With SevenNet-0 (machine-learned potential), we obtain for double perovskite Cs2CuInBr6 (remark: without LO-TO splitting) a highest optical phonon frequency at Γ of 144 cm⁻¹.
Calculations on ZrPtSi (space group F-43m) (-0.5% biaxial strain in the (001) plane) with GGA-PBE (remark: without LO-TO splitting) yield a highest optical phonon frequency at Γ of 261 cm⁻¹.
Calculations on K2CdZnAs2 (space group P-6m2) with LDA (remark: without LO-TO splitting) yield a highest optical phonon frequency at Γ of 246 cm⁻¹.
Experimentally, BaTiO3 (R3m) has a highest zone-centre phonon of 522 cm⁻¹ (single crystal, Raman scattering). With GGA-PBE, we obtain for rhombohedral BaTiO3 (remark: without LO-TO splitting) a highest optical phonon frequency at Γ of 539 cm⁻¹.
With GGA-PBEsol, we obtain for SnSi3 (space group R3m) (remark: without LO-TO splitting) a highest optical phonon frequency at Γ of 465 cm⁻¹.
Calculations on 1T-NiTe2 (+1% biaxial strain in the (0001) plane) with PBE+D3(BJ) (remark: without LO-TO splitting) yield a highest optical phonon frequency at Γ of 218 cm⁻¹.
With PET-OMat-S (machine-learned potential), we obtain for Tl2BiSbTe4 (space group C2/m) (remark: without LO-TO splitting) a highest optical phonon frequency at Γ of 122 cm⁻¹.
Experiment gives InN (F-43m) a highest zone-centre phonon of 457 cm⁻¹ (film, Raman scattering). Calculations on InN (space group Pa-3) with r²SCAN (remark: without LO-TO splitting) yield a highest optical phonon frequency at Γ of 567 cm⁻¹.